## EuHO (P4/nmm)
the Hubbard-I limit (on PBEsol, with multiplets scaled to measurement) results
charge-transfer energy from the filled bands to the 4f shell: 3.0 eV
valence of the lanthanide in the Hubbard-I limit: 3

## Eu(OH)2I (P21/m)
the Hubbard-I limit (on PBEsol, with multiplets scaled to measurement) results
charge-transfer energy from the filled bands to the 4f shell: 2.2 eV
valence of the lanthanide in the Hubbard-I limit: 3